Simulation summary

Calculations on Ga6AlBN4As4 in P1 with MS-PBEl yield a calculated band gap of 0.00 eV. With HSE12s, we obtain for K3CrH6 in Fm-3m a calculated band gap of 5.06 eV. With HSE, we obtain for a sheet of PbCN2 in Pnma (1 layer) a calculated band gap of 3.04 eV. Calculations on Ba2Y2Bi2S(1 0 0) in I4/mmm (7.7 Å slab) with r²SCAN yield a calculated band gap of 0.00 eV. With GGA-PBEsol, we obtain for TaVGe(1 0 0) in P4/nmm (7.1 Å slab) a calculated band gap of 0.00 eV. Calculations on a (110) film of MoP (about 8 Å thick, with N for the outermost P) with HSE12 yield a calculated band gap of 0.00 eV. Calculations on a sheet of ZrTiSe2Te2 in P2/m (3 layers) with DFT-LDA yield a calculated band gap of 0.00 eV. Calculations on Fr2Ni3S4 in Fmmm with HISS yield a calculated band gap of 2.93 eV. Calculations on Zr2Ni2In in Cmmm with HSE yield a calculated band gap of 0.00 eV. Calculations on LaPtAuSi2 in P4/nmm with HSE yield a calculated band gap of 0.00 eV. Calculations on Sc3CoCu2(0 1 0) in Cmmm (6.7 Å slab) with HSE12s yield a calculated band gap of 0.00 eV. Calculations on the (010) surface of SrSO3 in P21/m (5.3 Å film) with HSE06@PBE yield a calculated band gap of 5.45 eV. Calculations on Sc4PtNi3 in R-3m with HSE yield a calculated band gap of 0.00 eV. Calculations on Au4Cu4Sn(0 0 1) in I4/m (6.5 Å slab) with vdW-DF2 yield a calculated band gap of 0.00 eV. Calculations on Hf2ZrN in C2/m with GGA-PBEsol yield a calculated band gap of 0.00 eV. Calculations on HfZn3Ga3 in R-3m with DFT-LDA yield a calculated band gap of 0.00 eV. Calculations on a (001) film of Ti5Ru6As (about 13 Å thick (on the ordered crystal's own axes), with Hf for the outermost Ti) with PBEsol+DMFT yield a calculated band gap of 0.00 eV. With r2SCAN+D3(BJ), we obtain for Hg2ZnTe3 in I-4m2 a calculated band gap of 0.17 eV. Calculations on the (010) surface of Ba4Ag2N in P21/m (7.7 Å film) with HSE yield a calculated band gap of 0.00 eV. Calculations on Ag3Cu(1 0 0) in P4/nmm (8.5 Å slab) with vdW-DF-C09 yield a calculated band gap of 0.00 eV. Calculations on the (10-11) surface of hexagonal La2O3 in P-3m1 (11.8 Å film) with HISS+SOC yield a calculated band gap of 2.22 eV. In experiments on bulk La2O3 (P-3m1), the band gap is 5.4 eV (single crystal, optical absorption edge). With OFR2, we obtain for the (110) surface of WVO4 in I41md (9.4 Å film) a calculated band gap of 0.00 eV. With r²SCAN, we obtain for Ba2As(1 0 0) in I4/mmm (4.9 Å slab) a calculated band gap of 0.00 eV. Calculations on KZnP(11-20) in P63/mmc (8.1 Å slab) with DFT-LDA yield a calculated band gap of 1.37 eV.